DFT results

AlGeSe [R-3m]
functional: HSE06+D3
volume: 23.4 Å3/atom

Cs2PdCl4F [I4/mmm, tetragonal]
functional: DFT (PBEsol)
volume: 30.5 Å3/atom

SmAgS2 [R-3m, rhombohedral]
functional: r²SCAN+rVV10
volume: 21.8 Å3/atom

MgSbO(BO3) [Pnma]
functional: r²SCAN+rVV10
volume: 12.2 Å3/atom

rhodium monotelluride [P6_3/mmc, hexagonal]
functional: r²SCAN+rVV10
volume: 19.8 Å3/atom
observed: volume = 19.51 Å³/atom (diffraction)

CaMgGe2O6 [C2/c, monoclinic]
functional: r2SCAN meta-GGA
volume: 11.9 Å3/atom

LiGaGeS4 [I-4]
functional: r²SCAN+rVV10
volume: 21.4 Å3/atom

Na4LiSc3F14 [C2/m, monoclinic]
functional: r2SCAN meta-GGA
volume: 13.3 Å3/atom

MoSeBr [F-43m, cubic]
functional: optB86b-vdW
volume: 21.9 Å3/atom

RbNb(PO4)2 [R-3]
functional: r2SCAN meta-GGA
volume: 15.5 Å3/atom

Cu2SiSe3 [Cc]
functional: r2SCAN meta-GGA
volume: 20.7 Å3/atom

BeZnSn2Sb4 [I-42m, tetragonal]
functional: r2SCAN meta-GGA
volume: 29.9 Å3/atom

SmSF [P4/nmm, tetragonal]
functional: r2SCAN meta-GGA
volume: 17.2 Å3/atom
observed: volume = 17.18 Å³/atom (diffraction)

LiAg2Sn [P4/mmm, tetragonal]
functional: r2SCAN meta-GGA
volume: 18.2 Å3/atom
observed: LiAg2Sn (Fm-3m): volume = 17.90 Å³/atom (293 K, diffraction)

NaSbTe2 [P6_3/mmc, hexagonal]
functional: r2SCAN meta-GGA
volume: 32.5 Å3/atom

BaPoO3 [R3c, rhombohedral]
functional: r²SCAN+rVV10
volume: 17.1 Å3/atom

CuHgSBr [Pmn2_1, orthorhombic]
functional: r²SCAN+D4
volume: 24.5 Å3/atom
observed: CuHgSBr (Pbam): volume = 23.74 Å³/atom (diffraction)

ScNi4Ga [F-43m, cubic]
functional: r2SCAN meta-GGA
volume: 12.5 Å3/atom

Ca2Au2Pb [P4/mbm, tetragonal]
functional: r2SCAN meta-GGA
volume: 24.9 Å3/atom
observed: volume = 24.72 Å³/atom (293 K, diffraction)

Hg2Zn3(CN)4Cl2 [C222]
functional: r²SCAN+rVV10
volume: 28.9 Å3/atom

NaCu2S2 [P-3m1, trigonal]
functional: r²SCAN+rVV10
volume: 16.6 Å3/atom

RbVB2O6 [P2_1/c, monoclinic]
functional: r2SCAN meta-GGA
volume: 15.4 Å3/atom

Hf4ZnC3 [R-3m, rhombohedral]
functional: DFT (PBE)
volume: 14.5 Å3/atom

Na2SrP6 [P6/mmm, hexagonal]
functional: r2SCAN meta-GGA
volume: 24.6 Å3/atom